At the DFT (PBEsol) level, Au₂PdTi in Pmmn, no. 59 shows a Debye temperature (elastic) of 284.7 K.
According to r2SCAN+SOC, GaPdHf₂ in Fm3̄m, no. 225 (remark: doubtful: it includes the strain energy of another functional's geometry) has a ΔHf of -0.46 eV/atom.
According to PET-OMat-S (machine-learned potential), CdZn2S2Te in P3m1 has a volume per atom of 25.3 A^3/atom.
According to HSE06 hybrid DFT, ordered Zn₀.₅Hg₀.₅S in Pmn2₁, no. 31 (+0.75% equibiaxial strain in (001)) has a calculated minimum direct band gap of 1.510 eV.
According to r2SCAN meta-GGA, YHf2TaO8 in I-4m2 (on the lattice of YGe2TaO8) has a lowest zone-centre optic mode frequency (negative when imaginary) of -160.5 cm⁻¹, a one-third of the trace of the high-frequency dielectric tensor of 4.469, a direction-averaged n(0) of 2.114 and a ne − no of 0.102.
According to DFT (PBEsol), In₃NaP₂Te₂ in P4̄m2, no. 115 (-2% equibiaxial strain in (001)) has a calculated minimum direct band gap of 0.413 eV.
According to PET-MAD-S 1.6 (machine-learned potential), HgCs₂GeCl₆ in Fm3̄m, no. 225 has a lowest zone-centre optic mode frequency (negative when imaginary) of 36.73 cm⁻¹.
At the r2SCAN+rVV10 level, ordered Ge₀.₃Si₀.₇ in Imm2, no. 44 (+1% strain applied along the [010] axis) shows a calculated minimum direct band gap of 0.523 eV.
According to DFT (PBEsol), CsHS3 in P21 has a Voigt–Reuss–Hill shear modulus of 4.77 GPa, a Hill-averaged Young's modulus of 12.49 GPa, a VRH Poisson's ratio of 0.308, a vL (polycrystal) of 2.453 km s⁻¹ and a S-wave velocity of the polycrystalline material of 1.292 km s⁻¹.
Measurements on unstrained VGdO4 (I41/a) find a highest zone-centre phonon of 830 cm⁻¹ (Raman). At the DFT (PBEsol) level, VGdO₄ in P4/nbm, no. 125 (-1% strain applied along the [110] axis) (remark: without LO-TO splitting) shows a highest-frequency Γ mode without LO–TO splitting of 800 cm⁻¹.
At the r2SCAN meta-GGA level, B2 AlPd (+2.4% equibiaxial strain in (001)) (remark: doubtful: the k-mesh, or the interpolation on it, may be too coarse) shows a lowest zone-centre optic mode frequency (negative when imaginary) of 223.9 cm⁻¹.
According to MACE-MPA-0 (machine-learned potential), SnAg₂BaS₄ in I222, no. 23 (-3.6% strain applied along the [010] axis) (remark: without LO-TO splitting) has a highest-frequency Γ mode without LO–TO splitting of 325 cm⁻¹.
At the HSE06 hybrid DFT level, LaKS₂ in R3̄m, no. 166 (+1.5% strain applied along the [11̄00] axis) shows a calculated minimum direct band gap of 3.821 eV, an elastic strain energy of 1.480 meV per atom and a uniaxial stress σ (positive in tension) of 1.081 GPa.
According to SevenNet-l3i5+D3(BJ) (machine-learned potential), InAlSe3 in C2/m (at 1.5 GPa) has a lowest zone-centre optic mode frequency (negative when imaginary) of 32.46 cm⁻¹.
At the HSE06 hybrid DFT level, ZrTe in P6₃mc, no. 186 (remark: doubtful: it includes the strain energy of another functional's geometry) shows a structural energy difference relative to the P6̄m2 form of 619.8 meV per atom.
At the DFT-LDA level, SnW₂Se₃S₂Te in Cm, no. 8 (remark: doubtful: it includes the strain energy of another functional's geometry) shows a ΔHf of -0.37 eV/atom.
At the MACE-MPA-0 (machine-learned potential) level, Al₅PtCo₄ in P4/mmm, no. 123 shows a Voigt–Reuss–Hill shear modulus of 87.43 GPa, a Hill-averaged Young's modulus of 227.7 GPa, an elastic stiffness constant C11 of 287.2 GPa, an elastic stiffness constant C12 of 133.3 GPa, an elastic stiffness constant C13 of 162.3 GPa and an elastic stiffness constant C33 of 239.7 GPa.
At the DFT (PBEsol) level, ZrYAs₂ in C2/m, no. 12 shows a DOS within ~0.4 eV of EF of 0.398 states/eV per atom and a highest zone-center phonon frequency of the computed cell of 239.3 cm⁻¹.
At the r2SCAN meta-GGA level, CsRbHfBr4I2 in Cm (remark: doubtful) shows a conduction-band effective mass of 1.43 m₀.
At the optB86b-vdW level, Ag2Pd3Zn in P4/mmm shows a volume per atom of 15.3 A^3/atom.
Measurements on unstrained BeLiP (anti-PbFCl type, P4/nmm) find a density of 1.98 g/cm³. Measurements on unstrained BeLiP (P4/nmm) find a = 3.617, c = 6.032 Å. According to DFT (PBEsol), BeLiP in P4/nmm, no. 129 (+0.75% strain applied along the [001] axis) has a length of lattice vector a of 3.578 Å, a c lattice constant of 5.997 Å, a density ρ of 2.030 g cm⁻³, a mean NN distance of 2.337 Å, a shortest P–neighbor distance in the first coordination shell of 2.218 Å and a distance from phosphorus to the furthest atom in its first coordination sphere of 2.218 Å.
At the r2SCAN meta-GGA level, AlSr₂SbO₆ in I4/m, no. 87 (remark: without LO-TO splitting) shows a highest-frequency Γ mode without LO–TO splitting of 817 cm⁻¹.
According to PET-OMAD-S+D3(BJ) (machine-learned potential), ordered W₀.₅Mo₀.₅Se₂ in Cm, no. 8 (P = 4 GPa) has a lowest zone-centre optic mode frequency (negative when imaginary) of 107.2 cm⁻¹.
At the PET-MAD-S 1.6 (machine-learned potential) level, CuMo in Pmmn, no. 59 shows a ΔHf of 0.24 eV/atom.
At the MACE-MPA-0 (machine-learned potential) level, Ta3CuZn2 in P4/mmm shows a volume per atom of 15.6 A^3/atom.
Experimentally, unstrained Al2BaO4 (P63) has a band gap of 5.8 eV (approximate). According to HSE06 hybrid DFT, high-temperature hexagonal Al₂BaO₄ (+3% strain along the [0001] axis, no transverse cell relaxation) has a calculated minimum direct band gap of 5.683 eV, an elastic strain energy of 8.551 meV per atom and a uniaxial stress σ (positive in tension) of 6.321 GPa.
At the PET-OMat-S+D3(BJ) (machine-learned potential) level, Bi₄Sb₂S₃ in P3̄m1, no. 164 (+0.75% equibiaxial strain in (0001)) shows a volume per atom of 28.0 A^3/atom.
Experimentally, Mg0.5Zn0.5O (alloy, P63mc) has a band gap of 4.5 eV (film). According to HSE06 hybrid DFT, ordered Mg₀.₅Zn₀.₅O in Cmmm, no. 65 (-0.75% equibiaxial strain in (001)) has a calculated minimum direct band gap of 3.764 eV.
According to r2SCAN meta-GGA, PdAl2 in P-62m has a density ρ of 5.936 g cm⁻³, a mean NN distance of 2.603 Å, a length of lattice vector a of 7.216 Å, a c lattice constant of 2.984 Å and a minimum pair distance r_min around Pd sites of 2.545 Å.
According to SevenNet-l3i5 (machine-learned potential), V₂NbHfN₄ in P3m1, no. 156 (remark: doubtful: it relaxed to a cell whose proportions differ from the given one's by over 8%) has a volume per atom of 10.1 A^3/atom.
At the DFT (PBEsol) level, HfTi₆SiC₄ in P6̄m2, no. 187 shows an elastic stiffness constant C33 of 299.5 GPa, an elastic stiffness constant C44 of 90.57 GPa, a VRH Poisson's ratio of 0.237, a vL (polycrystal) of 7.299 km s⁻¹, a S-wave velocity of the polycrystalline material of 4.284 km s⁻¹ and a Debye temperature (elastic) of 608.9 K.
According to r2SCAN+D3(BJ), CdBeGeS₄ in I4̄, no. 82 (remark: doubtful: it includes the strain energy of another functional's geometry) has a ΔHf of -0.80 eV/atom.